Simulation summary

Q: What does PBE give for the (001) surface of rock-salt TaC [Fm-3m] (13.3 Å film)?
A: The density of states within about 0.2 eV of the Fermi level is 0.277 states/eV per atom.

Task: estimate the PBE result for a (100) slab of InAlP2 [Pmn21] (film 6.0 angstroms in thickness).
Answer: ionization energy 5.44 eV

Q: What does PET-MAD-S 1.6 (machine-learned potential) give for a sheet of BiSbSeTe2 [R3m] (1 layer) (remark: doubtful: it includes the strain energy of another functional's geometry)?
A: The formation energy is -0.21 eV/atom.

Q: What does HSE06@PBE give for a (010) slab of Ta2O5 [Cmmm] (film 19.5 angstroms in thickness)?
A: The theoretical smallest direct gap is 3.877 eV.
In experiments on bulk Ta2O5 (Amm2), the band gap is 4.0 eV (powder, diffuse reflectance).

Q: What does r2SCAN give for InGaAl2N4 [P-42m]?
A: The lattice constant a is 4.558 Å and the lattice constant c is 4.556 Å.

Task: estimate the PBEsol result for InAlO3 [R3m].
Answer: lattice constant a 3.246 Å, lattice constant c 17.96 Å, density 5.768 g/cm³, mean distance to the nearest neighbour 1.939 Å and shortest distance between two atoms 1.874 Å

Task: estimate the GFN1-xTB (tight binding) result for SiC [Cm].
Answer: volume 11.9 Å³/atom
Measurements on SiC (R3m) find a volume of 10.33 Å³/atom (diffraction).

Q: What does PBEsol give for W3Mo2 [I4/mmm]?
A: The lattice constant a is 3.144 Å and the lattice constant c is 15.72 Å.

Q: What does PBE+D3(BJ) give for a 2D sheet of AlNbTe4 [P2/m] (number of layers: 2) (remark: doubtful)?
A: The density of states within about 0.2 eV of the Fermi level is 0.354 states/eV per atom.

Task: estimate the rev-vdW-DF2 result for a sheet of PbSnO2 [P4mm] (2 layers).
Answer: cleavage energy 0.56 J/m2

Q: What does RPBE give for corundum-type In2O3 [R-3c]?
A: The volume is 13.9 Å³/atom.
Experiment gives In2O3 (R-3c) a volume of 12.61 Å³/atom (diffraction).

Q: What does LDA give for a sheet of Cu2SeTe [Pmm2] (2 layers) (remark: doubtful)?
A: The work function is 5.42 eV.